Calculated properties

Within DFT-PBE, NaSb (space group F-43m) is found to have a density of states within about 0.2 eV of the Fermi level of 2.005 states/eV per atom, a mean Fermi velocity of 2.961 10⁵ m/s and an energy relative to the P21/c structure of 934.3 meV/atom.

Within Stillinger-Weber (force field), Zn2SeTe (space group P3m1) (+2% biaxial strain in the (0001) plane) is found to have a lowest optical phonon at the zone centre (negative if imaginary) of 75.84 cm⁻¹.

tetragonal Ba2ScBiO6 (barium scandium bismuth oxide) (space group P4/mmm) was studied in MACE-MPA-0 (machine-learned potential), where its shear modulus (Hill average) equals 66.68 GPa, its Young's modulus (Hill average) equals 165.5 GPa, its Poisson's ratio (Hill average) equals 0.241, its longitudinal speed of sound in a polycrystal equals 5.407 km/s, its transverse speed of sound in a polycrystal equals 3.158 km/s and its elastic Debye temperature equals 418.1 K.

hexagonal SnMoSe4 (tin molybdenum selenide) (space group P-6m2) was studied in optB88-vdW, where its lowest optical phonon at the zone centre (negative if imaginary) equals 29.44 cm⁻¹.

rhombohedral InGa2AlO6 (indium gallium aluminum oxide) (space group R3) was studied in DFT-r2SCAN, where its volume equals 10.1 Å³ per atom.

Within PBE+D3(BJ), trigonal Hf2ZrSSe5 (space group P3m1) is found to have a lowest optical phonon at the zone centre (negative if imaginary) of 20.29 cm⁻¹.

Ge3Si3N8 (space group Cc) (-1% biaxial strain in the (100) plane) was studied in DFT-PBE, where its lattice constant a equals 8.134 Å, its lattice constant b equals 13.79 Å, its lattice constant c equals 5.767 Å, its density equals 4.253 g/cm³, its mean distance to the nearest neighbour equals 1.760 Å and its shortest distance from N to its first shell of neighbours equals 1.723 Å.

HfTiZr2Se8 (space group C222) was studied in DFT-PBEsol (remark: doubtful: it includes the strain energy of another functional's geometry), where its formation energy equals -1.10 eV per atom.

Within PBE+U, trigonal La3Ga5VO14 (lanthanum gallium vanadium oxide) (space group P321) is found to have a theoretical gap between filled and empty bands at the mesh's k-points, which can be wider than the band gap (0 if under 0.1 eV) of 1.50 eV.

NaMoO2 (space group R-3m) (+0.75% biaxial strain in the (11-20) plane) was studied in DFT (LDA), where its density of states within about 0.2 eV of the Fermi level equals 0.265 states/eV per atom and its mean Fermi velocity equals 6.287 10⁵ m/s.

Within DFT-PBEsol, hcp Sc (space group P6_3/mmc) is found to have a volume of 23.7 Å³ per atom. Experimentally, it has a volume of 25.00 Å³/atom (diffraction).

Within DFT-PBEsol, SnSi2CGe2 (space group Imm2) is found to have a longest distance from Si to its first shell of neighbours of 2.350 Å.

Within DFT-HSE06, BiMn2ScO6 (space group R3) is found to have a theoretical band gap of 0.66 eV.

Within DFT-PBE, trigonal ordered In0.5Ga0.5N (space group P3m1) (+3% biaxial strain in the (11-20) plane) is found to have a strain normal to the (11-20) plane of -1.910 %.

Within AM05, rhombohedral ordered AlP0.25As0.75 (space group R3m) is found to have a theoretical band gap of 1.33 eV.

Within r2SCAN+D3(BJ), rhombohedral InTe (indium telluride) (space group R3m) is found to have a theoretical band gap of 0.74 eV. Measurements on InTe (I4/mcm) find a band gap of 0.22 eV (polycrystal, optical absorption).

Within DFT-PBEsol, tetragonal HfSnSi2O8 (space group I-4m2) (-2% biaxial strain in the (110) plane) is found to have a volume of 10.5 Å³ per atom.

rhombohedral Co3NiSi8 (cobalt nickel silicide) (space group R-3m) (-3% uniaxial strain along [1-100]) was studied in PET-OMAD-S (machine-learned potential), where its volume equals 12.4 Å³ per atom.

Fe7Ni (space group P-6m2) (-3% uniaxial strain along [0001]) was studied in DFT (LDA), where its density of states within about 0.2 eV of the Fermi level equals 1.189 states/eV per atom, its spin polarisation near the Fermi level equals -3.19 % and its largest spin moment on one atom equals 1.137 μB.

Within DFT-PBEsol, a 2D sheet of NbSSe (on the lattice of MoSSe) (remark: doubtful) is found to have a work function of 5.45 eV.

Within DFT-PBEsol, a 2D sheet of MoTe2 (molybdenum telluride) (remark: without LO-TO splitting) is found to have a highest zone-center phonon frequency of 296 cm⁻¹.

RuCuAg (space group I4mm) (+1.5% biaxial strain in the (110) plane, other dimensions held) was studied in DFT-PBEsol, where its theoretical band gap equals 0.00 eV.

monoclinic Ti4MoN5 (titanium molybdenum nitride) (space group C2/m) (-3% biaxial strain in the (001) plane, other dimensions held) was studied in PET-OMAD-S (machine-learned potential), where its energy relative to the unstrained cell equals 37.55 meV/atom and its mean in-plane stress, positive in tension equals -22.92 GPa.

Within DFT-r2SCAN, cubic CoNi3Si8 (cobalt nickel silicide) (space group Pm-3m) (remark: doubtful) is found to have a density of states within about 0.4 eV of the Fermi level of 0.155 states/eV per atom.